Calculated properties

zincochromite (ZnCr2O4) was studied in r2SCAN+D3 (remark: without LO-TO splitting), where its maximum zone-center phonon frequency (no LO-TO splitting) equals 695 cm⁻¹. As measured, it has a highest zone-centre phonon of 688 cm⁻¹ (cubic spinel, single crystal, 300 K, Raman scattering).
potassium gadolinium fluoride (K3GdF6) (No. 14) was studied in RPBE (remark: without LO-TO splitting), where its maximum zone-center phonon frequency (no LO-TO splitting) equals 418 cm⁻¹.
Within revPBE+D3, yttrium vanadium oxide (YVO4) (No. 141) (remark: without LO-TO splitting) is found to have a maximum zone-center phonon frequency (no LO-TO splitting) of 892 cm⁻¹. As measured, YVO4 (I41/amd) has a highest zone-centre phonon of 891 cm⁻¹ (powder, FT-Raman).
Within rev-vdW-DF2, zinc-blende AlAs (remark: without LO-TO splitting) is found to have a maximum zone-center phonon frequency (no LO-TO splitting) of 349 cm⁻¹. Measurements on it find a highest zone-centre phonon of 363 cm⁻¹ (zinc blende, Raman).
Within r2SCAN+U, harmonic, ilmenite NiTiO3 (remark: without LO-TO splitting) is found to have a maximum zone-center phonon frequency (no LO-TO splitting) of 706 cm⁻¹. Measurements on it find a highest zone-centre phonon of 705 cm⁻¹ (powder, Raman spectroscopy).
Within rVV10, δ-TiN (remark: without LO-TO splitting) is found to have a maximum zone-center phonon frequency (no LO-TO splitting) of 496 cm⁻¹.
AlB2-type MgB2 (P6/mmm) was studied in r2SCAN+rVV10 (remark: without LO-TO splitting), where its maximum zone-center phonon frequency (no LO-TO splitting) equals 708 cm⁻¹.
monoclinic Ga2S3 was studied in MS2 (remark: without LO-TO splitting), where its maximum zone-center phonon frequency (no LO-TO splitting) equals 407 cm⁻¹. Measurements on it find a highest zone-centre phonon of 411 cm⁻¹ (powder, infrared spectroscopy).
rock-salt SrO (No. 225) was studied in r2SCAN+D3 (remark: without LO-TO splitting), where its maximum zone-center phonon frequency (no LO-TO splitting) equals 221 cm⁻¹. In experiments on SrO (Fm-3m), the highest zone-centre phonon is 224 cm⁻¹.
stannite Cu2CoSnS4 was studied in BLYP (remark: without LO-TO splitting), where its maximum zone-center phonon frequency (no LO-TO splitting) equals 287 cm⁻¹.
xenotime YPO4 (I41/amd) was studied in r2SCAN0 (remark: without LO-TO splitting), where its maximum zone-center phonon frequency (no LO-TO splitting) equals 1099 cm⁻¹. When YPO4 (I41/amd) is measured, the highest zone-centre phonon is 1056 cm⁻¹ (295 K, micro-Raman).
Cs2AgBiBr6 (Fm-3m) was studied in DFT-r2SCAN (remark: without LO-TO splitting), where its maximum zone-center phonon frequency (no LO-TO splitting) equals 174 cm⁻¹. Experimentally, it has a highest zone-centre phonon of 177.3 cm⁻¹ (single crystal, multi-wavelength Raman spectroscopy).
Within MS2, orthorhombic YTiO3 (remark: without LO-TO splitting) is found to have a maximum zone-center phonon frequency (no LO-TO splitting) of 622 cm⁻¹. Measurements on YTiO3 (Pnma) find a highest zone-centre phonon of 650 cm⁻¹ (single crystal, 80 K, polarized Raman scattering).
B1 PbTe was studied in r2SCAN+rVV10 (remark: without LO-TO splitting), where its maximum zone-center phonon frequency (no LO-TO splitting) equals 35 cm⁻¹. As measured, PbTe (Fm-3m) has a highest zone-centre phonon of 31.69 cm⁻¹ (300 K, zone-centre TO phonon).
rock-salt LiBr (Fm-3m) was studied in PET-OMAD, harmonic, on a structure that the potential relaxed and DFT didn't (remark: without LO-TO splitting), where its maximum zone-center phonon frequency (no LO-TO splitting) equals 177 cm⁻¹. Experimentally, LiBr (Fm-3m) has a highest zone-centre phonon of 170 cm⁻¹ (film, far-infrared transmission).
Within PET-OMAD, harmonic, on a structure that the potential relaxed and DFT didn't, monoclinic Cu2SnS3 (remark: without LO-TO splitting) is found to have a maximum zone-center phonon frequency (no LO-TO splitting) of 342 cm⁻¹.
Within optB86b-vdW, RuO2 (P42/mnm) (remark: without LO-TO splitting) is found to have a maximum zone-center phonon frequency (no LO-TO splitting) of 704 cm⁻¹. Measurements on it find a highest zone-centre phonon of 715 cm⁻¹ (rutile, B2g, highest of Raman-active modes only, Raman scattering).
B1 NbC was studied in rev-vdW-DF2 (remark: without LO-TO splitting), where its maximum zone-center phonon frequency (no LO-TO splitting) equals 529 cm⁻¹. Experimentally, NbC (Fm-3m) has a zone-centre TO phonon of 567 cm⁻¹ (zone-centre optical mode, TO and LO not distinguished).
Within PBE+D3, ZB InAs (remark: without LO-TO splitting) is found to have a maximum zone-center phonon frequency (no LO-TO splitting) of 209 cm⁻¹. As measured, InAs (F-43m) has a highest zone-centre phonon of 217.4 cm⁻¹ (zincblende, 300 K, polarized micro-Raman).
strontium iron arsenide (SrFe2As2) (No. 139) was studied in PBE+D3 (remark: without LO-TO splitting), where its maximum zone-center phonon frequency (no LO-TO splitting) equals 299 cm⁻¹. In the lab, it shows a highest zone-centre phonon of 264 cm⁻¹ (tetragonal ThCr2Si2 type, 300 K, polarized Raman scattering).
Within vdW-DF3-opt2, perovskite TbMnO3 (remark: without LO-TO splitting) is found to have a maximum zone-center phonon frequency (no LO-TO splitting) of 629 cm⁻¹. In experiments on TbMnO3 (Pnma), the highest zone-centre phonon is 644.4 cm⁻¹ (orthorhombic perovskite, single crystal, 300 K, far-infrared reflectivity).
Within PET-MAD, harmonic, on a structure that the potential relaxed and DFT didn't, anatase TiO2 (No. 141) (remark: without LO-TO splitting) is found to have a maximum zone-center phonon frequency (no LO-TO splitting) of 606 cm⁻¹. Measurements on it find a highest zone-centre phonon of 639 cm⁻¹ (anatase, powder, Raman).
cubic CdF2 was studied in r2SCAN+D3 (remark: without LO-TO splitting), where its maximum zone-center phonon frequency (no LO-TO splitting) equals 318 cm⁻¹. In experiments on it, the highest zone-centre phonon is 315 cm⁻¹ (300 K, Raman scattering).
rhombohedral Sb2Te3 (No. 166) was studied in revPBE (remark: it relaxed far from the starting structure; without LO-TO splitting), where its maximum zone-center phonon frequency (no LO-TO splitting) equals 165 cm⁻¹. Experimentally, Sb2Te3 (R-3m) has a highest zone-centre phonon of 165 cm⁻¹ (rhombohedral, Raman spectroscopy).